NiCu3 (001) [Pmmn], 17.2 Å thick layer by rev-vdW-DF2 → theoretical energy band gap 0.0 eV [measured: bulk Cu0.75Ni0.25 (alloy, Fm-3m): band gap 0 eV (metallic, no gap)]
KScRu2O6 (100) [Imm2], 8.4 Å thick layer by BEEF-vdW → theoretical energy band gap 0.0 eV
Ta4Nb3 (0001) [R-3m], 19.8 Å thick layer by HSE06 → theoretical energy band gap 0.0 eV
Ga2SeTe2 (010) [Cc], 7.0 Å thick layer by HSE06 → theoretical energy band gap 1.3 eV [measured: bulk Ga2SeTe2 (defect zincblende, vacancies without long-range order, F-43m): band gap 1.27 eV (optical transmission and reflectance)]
Rb3AuI2 (100) [I4/mmm], 7.6 Å thick layer by HSE06 → theoretical energy band gap 3.0 eV
BaMg3La2 (110) [P4/mmm], 11.3 Å thick layer by HSE06 → theoretical energy band gap 0.0 eV
Pd2NiSb6 (10-10) [P-31m], 11.4 Å thick layer by PBEsol → theoretical energy band gap 0.0 eV
Sn2SO3 [R-3m] by MN15 → theoretical energy band gap 4.7 eV
CuGeP2 (110) [I-42d], 3.7 Å thick layer by HSE06 → theoretical energy band gap 0.0 eV
InGeBr3 (10-10) [R-3], 8.4 Å thick layer by HSE06 → theoretical energy band gap 2.8 eV
Mg8Ga [I4/mmm] by r2SCAN → theoretical energy band gap 0.0 eV
W2Cr [I4/mmm], (001) surface, 13.7 Å film by HSEsol → theoretical energy band gap 0.0 eV
HfTi2Si3 [C2] by PBEsol → theoretical energy band gap 0.0 eV
PuRh3 [Pm-3m], (111) surface, 9.1 Å film by HSE03 → theoretical energy band gap 0.0 eV [measured: bulk PuRh3 (AuCu3 type, Pm-3m): band gap 0 eV (metallic, no gap)]
MgTe [P42/mnm] by HSE06 → theoretical energy band gap 3.3 eV [measured: MgTe (phase not stated): band gap 3.49 eV]
NbMo4PtAl2 [Pm] by r2SCAN → theoretical energy band gap 0.0 eV